Calculated properties

GGA-PBEsol gives Nb₂MoN₃ (P3̄m1) a volume of 10.2 Å³ per atom. GGA-PBEsol predicts that Li2AuCl3 (P-3m1) has a volume of 17.8 Å³ per atom. rigid-ion Morse (force field) gives ZnMg₃O₄ (Pmm2) a volume of 11.2 Å³ per atom. WC predicts that PbCsClI₂ (Pmmm) (external pressure of 3 GPa) has a volume of 36.9 Å³ per atom. PET-OMat-S (machine-learned potential) predicts that Ta3VO10 (Pm) has a volume of 13.7 Å³ per atom. MACE-MPA-0 (machine-learned potential) predicts that CoIr₇Sc₄ (C2/m) (uniaxial [001] strain of +1.6%) has a volume of 16.5 Å³ per atom. SevenNet-l3i5 (machine-learned potential) gives LuBaLiTeO₆ (F4̄3m) a volume of 12.6 Å³ per atom. non-SCC DFTB (tight binding) predicts that α-quartz SiO2 (P3121) (+2% biaxial strain in the (11-20) plane) has a volume of 12.8 Å³ per atom. Experimentally, unstrained SiO2 (P3221) has a volume of 12.56 Å³/atom (diffraction). GGA-PBE predicts that SnGeSi₄P₈ (Pm) has a volume of 22.4 Å³ per atom. DFT-LDA gives Cd₄Se₃Te (P3m1) a volume of 29.0 Å³ per atom. GGA-PBE gives Ti2AlC MAX phase (P63/mmc) (at 6 GPa) a volume of 13.4 Å³ per atom. GGA-PBEsol gives Ga₅Cd₃ (Pmm2) a volume of 19.2 Å³ per atom. PET-OMat-S (machine-learned potential) predicts that Ga₂InN₃ (I4̄m2) has a volume of 13.1 Å³ per atom. DFT-LDA predicts that AsSbSTe2 (R3m) (at 2 GPa) has a volume of 24.7 Å³ per atom. PET-OMat-S (machine-learned potential) gives Al₂Hf₃Ti₃C₄ (P3̄m1) a volume of 14.1 Å³ per atom. MACE-MPA-0+D3(BJ) (machine-learned potential) gives orthorhombic Ag₂SO₄ a volume of 14.0 Å³ per atom. In the lab, it shows a volume of 13.40 Å³/atom (diffraction). GGA-PBEsol predicts that TaNbO5 (Cm) has a volume of 13.9 Å³ per atom. GGA-PBEsol gives Hf2SnO6 (Immm) a volume of 10.8 Å³ per atom. GGA-PBEsol predicts that Al₃Ga₂InP₆ (Cm) (uniaxial [001] strain of -0.8%) has a volume of 21.0 Å³ per atom. PBE+D3(BJ) predicts that BeGeN₂ (P6̄m2) has a volume of 10.5 Å³ per atom. GGA-PBEsol predicts that TiZr₃O₈ (P4̄m2) has a volume of 10.8 Å³ per atom. PW91 predicts that Pd (Im-3m) has a volume of 15.4 Å³ per atom. When Pd (Fm-3m) is measured, the volume is 14.71 Å³/atom (diffraction). GGA-PBE predicts that In₄BaSi₃ (P4/mmm) has a volume of 26.4 Å³ per atom. GFN1-xTB (tight binding) predicts that Al₂PAs (C2) has a volume of 21.5 Å³ per atom. DFT-LDA predicts that cristobalite-type GeO₂ (P4₁2₁2) (uniaxial [110] strain of -0.5%) has a volume of 12.9 Å³ per atom. In the lab, unstrained GeO2 (P42/mnm) shows a volume of 9.21 Å³/atom (diffraction). r²SCAN gives ZnHgSSe (P3m1) a volume of 24.4 Å³ per atom. GGA-PBEsol predicts that Pb₃SnS₄ (Cmmm) (external pressure of 4 GPa) has a volume of 23.7 Å³ per atom. GGA-PBE predicts that Pt₄GeSi₃ (Pm) ((100) biaxial strain, ε = +2.4%) has a volume of 16.1 Å³ per atom. GGA-PBEsol predicts that PtCo3SiS2 (R-3m) (at 10 GPa) has a volume of 12.3 Å³ per atom. PET-OMAD-S (machine-learned potential) gives TaScO₄ (C2/c) (external pressure of 10 GPa) a volume of 10.1 Å³ per atom. r²SCAN predicts that InBAlAs₃ (Cm) has a volume of 21.1 Å³ per atom. PBE+D3(BJ) gives BiP (P63mc) a volume of 30.6 Å³ per atom.